Computed values

Compound, Space group, System, Functional, Mean atomic volume [Å³/atom], expt.
indium gallium aluminum antimonide (In2Ga2AlSb5), #44, ε_biax = -1.5% in the (001) plane, GGA-PBE, 32, -
InGaSSe, #187, ε_biax = -1.5% in the (0001) plane, PBE+D3(BJ), 25, -
WC-type MoP, -, under an applied pressure of 10 GPa, GGA-PBEsol, 14, MoP (P-6m2) at ambient pressure: volume = 14.35 Å³/atom (diffraction)
gold aluminum manganese oxide (AuAlMn2O6), #25, under an applied pressure of 5 GPa, GGA-PBEsol, 10, -
Mn2CoNi, Pmmm, at 4 GPa, GGA-PBEsol, 10, -
ordered SnSe0.4Te0.6, #166, -2.4% uniaxial strain parallel to [0001], PET-MAD-S 1.6 (machine-learned potential), 30, -
BaPbHf2O6, Pm, -, GGA-PBEsol, 14, -
lead zirconium tin oxide (Pb2ZrSnO6), #123, -, GGA-PBE, 14, -
monoclinic WP2, -, -, GGA-PBEsol, 14, volume = 14.60 Å³/atom (diffraction)
sodium vanadium oxide (NaV8O13), #1, -, PBE+U, 12, -
Mg2BVO6, #146, -1.5% uniaxial strain parallel to [11-20], GGA-PBEsol, 9, -
alpha-Ta2C, -, ε_biax = +2% in the (0001) plane, GGA-PBE, 14, "unstrained Ta2C (P-3m1): volume = 13.77 Å³/atom (293 K, diffraction)"